crystal; symmetry; case; observed; theory; result
TiTaCN; R3m, rhombohedral; (11-20) surface, 4.6 Å slab; -; BLYP; work function 3.27 eV
CoSe; P6_3/mmc, hexagonal; (10-10) surface, 12.3 Å slab; -; LDA; work function 5.13 eV
HfNiSn half-Heusler; -; -; a = 6.08 Å (half-Heusler, synchrotron powder XRD), density = 10.5 g/cm³ (AgAsMg type, powder, X-ray density); r2SCAN; "unit cell dimension a 6.069 angstrom; calculated density 10.57 g/cc; average nearest-neighbor distance 2.628 angstrom; shortest interatomic contact 2.628 angstrom"
Nb3Sb; Pm-3n, cubic; antimony-site germanium (GeSb), sublattice concentration 1/8; -; PBEsol; substitution energy E_sub 0.08 eV
In3PAsSb; Imm2, orthorhombic; (100) surface, 8.7 Å slab; -; PBE; ionization potential 4.66 eV
SnSi2CGe2; P3m1, trigonal; (11-20) surface, 3.8 Å slab; -; HSE06; ionization potential 5.28 eV
rhombohedral GeTe; -; neutral tellurium-on-germanium antisite defect (TeGe), 32-atom simulation cell; -; PBEsol; "mean radial displacement of the defect's first coordination shell (positive outward) 0.123 angstrom; max. displacement of host atoms 0.209 angstrom"
WMo3S6Se2; P-6m2; neutral Mo vacancy (site 1 of 2), 36-atom cell; -; PBE+D3(BJ); "mean radial displacement of the defect's first coordination shell (positive outward) 0.051 angstrom; max. displacement of host atoms 0.081 angstrom"